DFT results

crystal & symmetry & system & theory & remark & result & experimental value \\
\hline
GeSb2Se2Te2 & - & sheet, +1.2% biaxial strain in its plane & HSEsol & doubtful & ionization potential (IP) 4.72 eV & - \\
hexagonal La₂O₃ & - & - & HSE06 hybrid DFT & - & calculated electronic band gap 5.40 eV & band gap = 5.5 eV \\
Cd1 Hg1 S4 Zn2 & #8 & - & PET-MAD-S 1.6 (machine-learned potential) & - & K_0 63 GPa & - \\
Ni1 Si4 Ti1 & #166 & +1% uniaxial deformation along [112̄0] & GGA-PBEsol & - & average volume per atom 14.5 A^3/atom & - \\
As2 Ga6 P1 Sb3 & #157 & - & PBE+D3 & doubtful: it includes the strain energy of another functional's geometry & formation energy from the elements -0.21 eV/atom & - \\
Mo1 W2 & #164 & (0001)-plane biaxial strain: -1.5% & EAM (force field) & - & lowest optical-branch frequency at the BZ center (negative for an imaginary mode) 147.7 cm-1 & - \\
Al3 As2 Sb1 & #156 & - & PBE0@PBE & - & calculated electronic band gap 1.71 eV & - \\
ThZn2 & P6/mmm & - & r2SCAN+rVV10 & - & formation energy from the elements -0.29 eV/atom & - \\
wurtzite InSb & - & - & r2SCAN+D3(BJ) & - & shear modulus (VRH average) 22.41 GPa; modulus of elasticity (Hill average) 57.47 GPa; C11 76.22 GPa; C12 30.85 GPa; C13 22.20 GPa & InSb (zincblende, F-43m): shear modulus = 24.2 GPa (isotropic polycrystal average), Young's modulus = 61.9 GPa (isotropic polycrystal average) \\
SnSi3O8 & R3m & - & GGA-PBE & - & electron band mass 0.77 m_e & - \\
hexagonal Na₃P & - & - & GGA-PBEsol & - & average volume per atom 23.1 A^3/atom & volume = 23.32 Å³/atom (165 K, diffraction) \\
MgZn3Te4 & I-42m & +1.6% uniaxial strain along [110] & GGA-PBEsol & - & average volume per atom 29.4 A^3/atom & - \\
C5 Nb1 Si4 & #119 & +1% uniaxial deformation along [001] & GGA-PBE & - & N(E) within ~0.2 eV of E_F 0.315 states/eV per atom; energy difference ΔE with respect to the unstrained lattice 0.937 meV atom⁻¹; applied uniaxial stress (σ > 0 for tension) 2.711 GPa & - \\
Al2 As1 P1 & #8 & (001)-plane biaxial strain: -0.8% & GFN1-xTB (tight binding) & - & energy difference ΔE with respect to the unstrained lattice 1.266 meV atom⁻¹; average in-plane stress (tensile positive) -1.194 GPa & - \\
Co1 Ni1 & #194 & - & rSCAN & doubtful: it includes the strain energy of another functional's geometry & formation energy from the elements 0.00 eV/atom & - \\
Mo1 S1 Se1 & #187 & (0001)-plane biaxial strain: +0.75% & GFN1-xTB (tight binding) & doubtful: it relaxed to a cell whose proportions differ from the given one's by over 8% & average volume per atom 19.2 A^3/atom & - \\